Simulation summary

- trigonal NiAuSb₂ [P3̄m1]: r²SCAN cell volume per atom 20 Å³ per atom
- Tl3CuI4 [I-43m]: r²SCAN net magnetization 0.0 Bohr magnetons per atom
- ZrRuSb [F-43m]: r²SCAN+rVV10 width of the transparency window above the lowest plasmon 0.00 eV, hyperbolic window width ΔE 0.00 eV, C* 18, L* 66, red–green coordinate a* -4, CIELAB b* -17
- cubic RbTlCl₂ [Fm3̄m]: r²SCAN+rVV10 heat of formation -1.7 eV/atom
- Rb2KZn2F7 [I4/mmm]: r²SCAN electronic dielectric constant 2.25
- hexagonal FeRu₃ [P6₃/mmc]: r²SCAN (remark: the magnetic order is undecided) largest local moment 2.59 μB, μ_0M 0.22 T, absolute spin polarisation at the Fermi level 16 %, ferromagnetic stabilization energy relative to the lowest competing magnetic order 2 meV per magnetic atom
- trigonal Si₂O₃I₂ [P321]: HSE06 theoretical VBM–CBM gap 5.1 eV
- tetragonal LiCu₂As₂ [I4/mmm]: r²SCAN density ρ 5.72 g/cc, E_coh 3.26 eV/atom, Fermi-level density of states 0.202 per eV per atom
- ZnGeSbP [P2221]: r²SCAN+rVV10, averaged at 300 K average effective mass of holes 0.35 mₑ
- inverse perovskite Sc₃AlN: PBEsol phonon-limited resistivity along the most conductive direction at 300 K 20.22 uOhm cm, resistivity anisotropy ρ_max/ρ_min 1.00, square-wire resistivity ρ (w = 8 nm, T = 300 K) 50.5 uOhm cm
- orthorhombic NiCrO₄ (nickel chromate) [Cmcm]: r²SCAN+rVV10 largest local moment 1.56 μB, μ_0M 0.00 T, ferromagnetic stabilization energy relative to the lowest competing magnetic order -16 meV per magnetic atom
- rhombohedral CuCrS₂ (copper chromium disulfide) [R3m]: r²SCANh r²SCANh bandgap E_g 1.43 eV, r²SCANh direct–fundamental gap difference 0.59 eV; vs measured: CuCrS2 (R3m): band gap = 0.83 eV (nanostructure, UV-vis-NIR absorption)
- tetragonal TlGaSe₂ (thallium gallium diselenide) [I4/mcm]: r²SCAN conduction-band effective mass 0.38 mₑ
- RbCd2SbBr2 [P-4m2]: r²SCAN+rVV10 m*_DOS,e 0.21 mₑ, electron effective mass in the lightest direction 0.21 mₑ, maximum directional electron effective mass 0.27 mₑ, splitting between the lowest and next conduction bands at the conduction band minimum 2.16 eV, valence-band DOS effective mass 2.98 mₑ, m_h* along the lightest direction 0.29 mₑ
- Ba3Mg26P6 [P4/mmm]: r²SCAN density ρ 2.51 g/cc, signed distance to the hull of all other phases (positive above) 62 meV/atom, E_coh 2.45 eV/atom, Fermi-level density of states 0.31 per eV per atom
- hexagonal BaGaSbO [P6₃mc]: HSE06 theoretical direct band gap 1.61 eV, theoretical fundamental gap including spin–orbit effects 1.39 eV
- tetragonal PtCdIn [I4/mmm]: phonons alone in PBEsol, at 300 K electron MFP at 300 K 14.1 nm
- trigonal PtHf₂Se₄S₂ [P3m1]: HSE06 theoretical direct band gap 1.74 eV
- orthorhombic AcGaO [Cmcm]: r²SCAN+rVV10 heat of formation -2.3 eV/atom
- monoclinic LaAg(IO₃)₄ [Cc]: HSE06 theoretical direct band gap 4.08 eV
- TlPdPS4 [P42/mcm]: r²SCAN+rVV10 net magnetization 0.0 Bohr magnetons per atom
- orthorhombic RbH (rubidium hydride) [Cmcm]: DD-RSH-CAM with spin-orbit coupling theoretical DD-RSH-CAM E_g(min. direct) − E_g(fundamental) 0.21 eV
- rhombohedral Li₃CoNi₃Al₇ [R3m]: PBEsol theoretical VBM–CBM gap 0.0 eV
- orthorhombic ThNbB₄ [Cmmm]: r²SCAN heat of formation -0.7 eV/atom
- orthorhombic HoO(IO₃) [Pca2₁]: r²SCAN+D4 (remark: 4f moments left out) net magnetization 0.0 Bohr magnetons per atom
- Rh2S3 [R-3]: r²SCAN heat of formation -0.6 eV/atom; vs measured: Rh2S3 (Pbcn): formation enthalpy = -262.47 kJ/mol, or -0.54406 eV/atom (298 K)
- HfB12 [Fm-3m]: r²SCAN density ρ 5.11 g/cc, signed distance to the hull of all other phases (positive above) 52 meV/atom, E_coh 6.40 eV/atom, Fermi-level density of states 0.10 per eV per atom
- orthorhombic Na₂HgS₂ [Ibam]: r²SCAN net magnetization 0.0 Bohr magnetons per atom
- hexagonal Ba₂CaCl₆ [P6̄2m]: r²SCAN r2SCAN electronic dielectric constant 3.22
- alpha-RuP4 [P21/c], start: r²SCAN: GW (G₀W₀@r²SCAN) theoretical VBM–CBM gap 1.3 eV; vs measured: band gap = 0.38 eV (r, CdP4 type, powder, 300 to 500 K, thermal gap, twice the resistivity activation energy, resistivity vs temperature)
- NiAs-type NiBi [P63/mmc]: PBE density ρ 11.18 g/cc, signed distance to the hull of all other phases (positive above) 14 meV/atom, E_coh 3.66 eV/atom, Fermi-level density of states 0.69 per eV per atom
- orthorhombic Ca₃GaAs₃ [Pnma]: G0W0 with spin-orbit coupling theoretical VBM–CBM gap 1.3 eV